Within PBE, Pb3Sn [P-4m2] is found to have a heat of formation of 0.21 eV per atom.

In experiments on O2Si (P42/mnm), the optical gap is 8.75 eV (single crystal, 290 K, optical absorption threshold). O2Si [C2/c] was studied in HSE06@PBE, where its computed minimum direct band gap equals 7.496 eV.

As measured, unstrained GeO2 (P42/mnm) has a volume of 9.26 Å³/atom (diffraction). Within PET-OMat-S+D3(BJ) (machine-learned potential), rutile GeO2 (under uniaxial strain of -1% in the [001] direction) is found to have an atomic volume of 9.6 Å³/atom.

Within WC, orthorhombic Ca2Si [Pnma] (under uniaxial strain of -3% in the [010] direction) (remark: without LO-TO splitting) is found to have an ω_max(Γ) of 269 cm⁻¹.

Nb3Cr2N5 [C2/m] (+1.2% biaxial strain in the (100) plane) was studied in PBE, where its unit-cell edge length a equals 9.651 Å, its unit-cell edge length b equals 4.363 Å, its lattice parameter c equals 6.898 Å, its density ρ equals 7.338 g/cc, its mean nearest-neighbour (NN) spacing equals 2.109 Å and its shortest N nearest-neighbour distance equals 2.055 Å.

Within SevenNet-0 (machine-learned potential), CoFe2Ni [Cm] (external pressure of 5 GPa) is found to have an atomic volume of 10.6 Å³/atom.

MnFePtPd [P4mm] was studied in MACE-MPA-0 (machine-learned potential), where its atomic volume equals 14.7 Å³/atom.

CdPdSi [Fmmm] (external pressure of 4.5 GPa) was studied in PBE, where its density of electronic states g(E) within roughly 0.2 eV on either side of the Fermi level equals 0.321 states/eV per atom.

Within PBEsol, AlB3In2N6 [P31m] is found to have an electron band mass of 0.31 m_0.

In experiments on Co3O4 (Fd-3m), the volume is 9.37 Å³/atom (diffraction). Within PET-OMat-S (machine-learned potential), spinel Co3O4 is found to have an atomic volume of 9.6 Å³/atom.

NV [F-43m] was studied in SevenNet-0 (machine-learned potential) (remark: without LO-TO splitting), where its ω_max(Γ) equals 337 cm⁻¹.

Within LDA, an isolated sheet of ReS3SeW (remark: doubtful: it includes the strain energy of another functional's geometry) is found to have a heat of formation of -0.61 eV per atom.

AgAlSeTe [Cc] (-2.4% (001) biaxial strain) was studied in PET-OMAD-S (machine-learned potential), where its atomic volume equals 26.5 Å³/atom.

As measured, CSi (R3m) has a volume of 10.37 Å³/atom (24-layer polytype, diffraction). Within PET-MAD-S 1.6 (machine-learned potential), 24R-CSi [R3m] is found to have an atomic volume of 10.4 Å³/atom.

Within PBE+U, CrF8Na5 [R-3m] is found to have a max. atomic spin moment ms of 2.920 Bohr magnetons.

Experimentally, NbO4Y (C2/c) has a volume of 12.22 Å³/atom (diffraction). Within PBEsol, NbO4Y [P2/c] (initial structure: P2/c) is found to have an atomic volume of 12.0 Å³/atom.

O5SbV [Amm2] was studied in HSEsol, where its computed bandgap energy equals 1.53 eV.

O6PbSrTi2 [P4/mmm] was studied in SCAN (remark: doubtful), where its electron band mass equals 0.67 m_0.

cubic SrTiO3 [Pm-3m] was studied in mBJ (remark: doubtful), where its mh* (harmonic average over directions) equals 1.264 m_0.

Within LDA (VWN), GaAl2P3 [I-4m2] (+2% biaxial strain in the (100) plane) is found to have a mh* (harmonic average over directions) of 0.287 m_0.

Within PBEsol, ordered Na0.5Li0.5Se [P3m1] (P3m1 chemical order, 25% hetero-pairs) is found to have an energy relative to the P3m1 ordering with 50% unlike pairs of 1.152 meV per atom.

Within PBEsol, LaO4Ta [P-4m2] (external pressure of 4.5 GPa) is found to have a unit-cell edge length a of 3.581 Å, a lattice parameter c of 5.615 Å, a density ρ of 8.852 g/cc and a mean nearest-neighbour (NN) spacing of 2.152 Å.

Within r2SCAN, CoNi2Pd3Si3 [P3m1] is found to have a heat of formation of -0.22 eV per atom.

Within r2SCAN, Sb3Th5 [P63/mcm] (external pressure of 4 GPa) is found to have a density of electronic states g(E) within roughly 0.4 eV on either side of the Fermi level of 1.004 states/eV per atom.